How well do first-principles methods describe K2ReH9 (P-62m)?

Lattice constant a
- calculated, RPBE: 9.846 Å
- calculated, hybrid DFT (HSE06): 9.551 Å
- calculated, optB88-vdW: 9.444 Å
- calculated, r²SCAN+D3: 9.419 Å
- calculated, DFT (PBEsol): 9.444 Å
- calculated, rVV10: 9.449 Å
- calculated, BLYP: 9.757 Å
- calculated, r²SCAN+D4: 9.452 Å
- calculated, DFT-LDA: 9.248 Å
- calculated, vdW-DF3-opt2: 9.411 Å
- calculated, revPBE: 9.809 Å
- calculated, DFT (PBE): 9.601 Å
- calculated, DFT (r2SCAN): 9.508 Å
- calculated, PBE0: 9.549 Å
- lab: 9.61 Å (single crystal, X-ray diffraction)

Density
- calculated, DFT (r2SCAN): 3.16 g/cm³
- lab: 3.07 g/cm³

Volume
- calculated, PBE+D3: 11.62 Å³/atom
- calculated, PBE0: 12.23 Å³/atom
- calculated, B3LYP: 12.72 Å³/atom
- calculated, DFT (PBEsol): 11.77 Å³/atom
- calculated, r²SCAN+rVV10: 11.64 Å³/atom
- calculated, r²SCAN+D4: 11.76 Å³/atom
- calculated, DFT-LDA: 11.01 Å³/atom
- calculated, DFT (PBE): 12.44 Å³/atom
- calculated, revPBE: 13.35 Å³/atom
- calculated, rev-vdW-DF2: 11.73 Å³/atom
- calculated, hybrid DFT (HSE06): 12.24 Å³/atom
- calculated, vdW-DF2: 12.38 Å³/atom
- calculated, DFT (r2SCAN): 11.99 Å³/atom
- calculated, BEEF-vdW: 12.63 Å³/atom
- lab: 12.23 Å³/atom (diffraction)

Highest zone-center phonon (calculated without LO-TO splitting)
- calculated, DFT (r2SCAN): 2077 cm⁻¹
- lab: 1994 cm⁻¹ (powder, Raman spectroscopy)

Lattice constant c
- calculated, revTPSS: 5.529 Å
- calculated, DFT (r2SCAN): 5.516 Å
- calculated, B3LYP: 5.662 Å
- calculated, DFT (PBE): 5.608 Å
- calculated, revPBE: 5.77 Å
- calculated, hybrid DFT (HSE06): 5.579 Å
- calculated, vdW-DF2: 5.57 Å
- calculated, vdW-DF-cx: 5.506 Å
- calculated, PBE0: 5.576 Å
- calculated, BLYP: 5.728 Å
- calculated, r²SCAN0: 5.512 Å
- calculated, DFT-LDA: 5.351 Å
- calculated, r²SCANh: 5.516 Å
- calculated, BEEF-vdW: 5.625 Å
- lab: 5.508 Å (hexagonal)